DFT results

When monoclinic MgSnO3 (P2_1/m) (+1.5% biaxial strain in the (001) plane) is calculated with r2SCAN+D3(BJ) (remark: without LO-TO splitting), the maximum zone-center phonon frequency (no LO-TO splitting) is 756 cm-1.
When LiScSn2O6 (R3) (-2.4% uniaxial strain along [0001]) is calculated with hybrid DFT (HSE06) (remark: without LO-TO splitting), the maximum zone-center phonon frequency (no LO-TO splitting) is 727 cm-1.
When MgHgGe2As4 (I-4) (+2.4% uniaxial strain along [001], other dimensions held) is calculated with PET-OMAD-S (machine-learned potential) (remark: without LO-TO splitting), the maximum zone-center phonon frequency (no LO-TO splitting) is 277 cm-1.
We ran DFT (PBEsol) on tetragonal PdNiSn4 (P4/mmm) (at 4 GPa) (remark: without LO-TO splitting) and found that its maximum zone-center phonon frequency (no LO-TO splitting) is 191 cm-1.
Measurements on Cu3N (cubic anti-ReO3, Pm-3m) find a highest zone-centre phonon of 629.1 cm⁻¹ (film, FTIR reflectivity and transmissivity). We ran hybrid DFT (HSE06) on cubic Cu3N (-1.5% uniaxial strain along [111]) (remark: without LO-TO splitting) and found that its maximum zone-center phonon frequency (no LO-TO splitting) is 667 cm-1.
We ran DFT (PBEsol) on orthorhombic Zr5Mo (Cmmm) (remark: without LO-TO splitting) and found that its maximum zone-center phonon frequency (no LO-TO splitting) is 192 cm-1.
When cubic NbPt3 (Pm-3m) (on the lattice of NbCo3) is calculated with DFT (r2SCAN) (remark: without LO-TO splitting), the maximum zone-center phonon frequency (no LO-TO splitting) is 344 cm-1.
We ran DFT (r2SCAN) on tetragonal MnAu2 (I4/mmm) (remark: without LO-TO splitting) and found that its maximum zone-center phonon frequency (no LO-TO splitting) is 177 cm-1.
When rhombohedral AlBN2 (R3m) (at 20 GPa) is calculated with DFT (PBEsol) (remark: without LO-TO splitting), the maximum zone-center phonon frequency (no LO-TO splitting) is 1220 cm-1.
We ran DFT (r2SCAN) on LuPb (Cmcm) (on the lattice of ScPb) (remark: without LO-TO splitting) and found that its maximum zone-center phonon frequency (no LO-TO splitting) is 147 cm-1.
When cubic LiAl2 (Fm-3m) is calculated with SOGGA (remark: without LO-TO splitting), the maximum zone-center phonon frequency (no LO-TO splitting) is 489 cm-1.
In the lab, AgAlO2 (3-layer polytype, R-3m) shows a highest zone-centre phonon of 711 cm⁻¹ (powder, Raman). We ran DFT (PBEsol) on tetragonal AgAlO2 (I-42d) (remark: without LO-TO splitting) and found that its maximum zone-center phonon frequency (no LO-TO splitting) is 808 cm-1.